DFT results

When the Sr-Pd-Ga compound SrPd$_2$Ga$_2$ in I4/mmm, tetragonal is calculated with DFT (r2SCAN), the volume is 20.1 Å³/atom.
When the silver copper sulfide AgCuS in Cmcm, orthorhombic is calculated with DFT (r2SCAN), the theoretical least direct gap is 0.42 eV. Measurements on AgCuS (room-temperature orthorhombic (beta), Cmc21) find a band gap of 0.9 eV (optical diffuse reflectance).
When NaGeP in P6$_3$mc, hexagonal is calculated with DFT (r2SCAN), the volume is 21.5 Å³/atom.
When the hafnium tungsten gallium hydride Hf$_3$W$_2$Ga$_3$H in P6$_3$/mcm, hexagonal is calculated with a learned potential, Reuss's bound at 300 K, on a structure that the potential relaxed and DFT didn't, the Reuss bulk modulus at 300 K by a learned potential is 169.1 GPa.
When the Au-Ga-Sn compound Au$_2$Ga$_2$Sn in I4/mmm, tetragonal is calculated with DFT (r2SCAN), the volume is 19.7 Å³/atom.
When NaSbTe$_2$ in R-3m, rhombohedral is calculated with PBEsol, at 300 K with vibrations, the volume at 300 K with vibrations by PBEsol is 31.54 Å³ per atom.
When PdP$_2$Br$_6$ in R-3, rhombohedral is calculated with rev-vdW-DF2, the density is 4.16 g/cm³ and the energy above competing phases is 117 meV/atom.
We ran at 0 K, r2SCAN on the lithium zinc niobium oxide LiZnNb$_3$O$_9$ in Cc, monoclinic and found that its largest clamped Pockels coefficient r is 32.27 pm/V, its clamped n³r in the best direction is 379.4 pm/V and its largest clamped n³r over the permittivity along the field is 10.49 pm/V.
We ran DFT (r2SCAN) on Mo$_3$Te$_2$O$_{15}$ in Cc, monoclinic and found that its static dielectric constant is 23.9.
When the Sr-Hg-Bi compound SrHg$_3$Bi in P1, triclinic is calculated with DFT (r2SCAN), the density is 10.01 g/cm³, the cohesive energy is 1.48 eV/atom and the states at Fermi level is 0.20 per eV per atom.
We ran DFT (r2SCAN) on the yttrium gallium telluride YGaTe in P-3m1, trigonal and found that its formation energy is -1.01 eV/atom.
We ran a learned potential, on a structure that the potential relaxed and DFT didn't on the barium germanide Ba$_8$Ge in I4/mmm, tetragonal and found that its volume by a learned potential, on a structure that it relaxed and DFT didn't is 52.71 Å³ per atom, its formation energy by a learned potential, on a structure that it relaxed and DFT didn't is -0.068 eV per atom and its energy above rivals by a learned potential, on a structure that it relaxed and DFT didn't is 127 meV per atom.
When the lutetium zirconium antimonide LuZrSb in P4/nmm, tetragonal is calculated with r2SCAN+rVV10, the volume is 24.1 Å³/atom.
We ran hybrid DFT (HSE06) on the sodium gold telluride NaAuTe$_2$ in P2$_1$/c, monoclinic and found that its theoretical least direct gap is 0.37 eV.
We ran r2SCAN+rVV10 on NdPtAsO in Pmmn, orthorhombic and found that its formation energy is -1.98 eV/atom.
When the rubidium magnesium arsenide RbMgAs in P4/nmm, tetragonal is calculated with r2SCAN+rVV10, the volume is 28.1 Å³/atom.
We ran DFT (r2SCAN) on B2 ScPt in Pm-3m and found that its net magnetic moment is 0.00 μB/atom.
We ran r2SCAN with independent particles and HSE06's gap, where absorption reaches 1 per μm on GaSi$_2$P in R3m, rhombohedral (remark: by direct transitions alone, 1.12 eV above the indirect gap) and found that its photon energy at which absorption reaches 1 per μm is 2.59 eV.
When Sm2VO4(PO4) in I-4m2 is calculated with DFT (r2SCAN) (remark: 4f levels left out), the theoretical least direct gap is 3.43 eV.
We ran DFT (r2SCAN) on the Cs-Pt-Hg compound Cs$_2$PtHg in R3m, rhombohedral and found that its density is 5.84 g/cm³, its energy above competing phases is 162 meV/atom and its cohesive energy is 1.97 eV/atom.
We ran DFT (r2SCAN) on the rubidium strontium beryllium iodide Rb$_2$SrBeI$_6$ in Cmc2$_1$, orthorhombic and found that its net magnetic moment is 0.00 μB/atom.
When the Hf-Cu compound Hf$_2$Cu in I4/mcm, tetragonal is calculated with DFT (r2SCAN), the net magnetic moment is 0.00 μB/atom.
When CsErCdTe3 in Cmcm is calculated with DFT (r2SCAN) (remark: 4f moments left out), the net magnetic moment is 0.00 μB/atom.
When the lithium calcium palladium antimonide LiCaPd$_2$Sb$_2$ in P-3m1, trigonal is calculated with DFT (r2SCAN), the formation energy is -0.81 eV/atom.
We ran DFT (r2SCAN) on the potassium vanadium oxide K$_3$VO$_4$ in Pmn2$_1$, orthorhombic and found that its holes' distance to the next band at their edge is 0.04 eV, its electrons' least distance to the next band, among the states near their edge is 0.03 eV and its holes' least distance to the next band, among the states near their edge is 0.00 eV.
When Sc2ZrIn in P4/mmm is calculated with DFT (r2SCAN), the largest atomic moment is 0.83 μB, the magnetisation is 0.30 T, the size of the spin polarisation at Fermi level is 12 % and the lead of parallel spins over the best other order is 16 meV per magnetic atom.
When the Li-Al compound LiAl$_2$ in I4$_1$/amd, tetragonal is calculated with r2SCAN, from the optical spectrum, the plasma energy of the free electrons is 6.43 eV.
We ran DFT (r2SCAN) on the lithium aluminum fluoride Li$_2$AlF$_5$ in Immm, orthorhombic and found that its formation energy is -3.52 eV/atom.
When LaCI in C2/m, monoclinic is calculated with r2SCAN+rVV10, the volume is 28.4 Å³/atom.
We ran hybrid DFT (HSE06) on the mercury hafnium sulfide HgHfS$_3$ in C2/m, monoclinic and found that its theoretical least direct gap is 1.85 eV.
When Na$_2$Al$_2$O(BO$_3$)$_2$ in P-3m1, trigonal is calculated with hybrid DFT (HSE06), the formation energy is -2.60 eV/atom.
When Rb$_4$Ta$_3$SbO$_{12}$ in R3m, rhombohedral is calculated with r2SCAN, for one domain at 0 K, the size of the longitudinal piezoelectric coefficient d along c is 10.2 pC/N.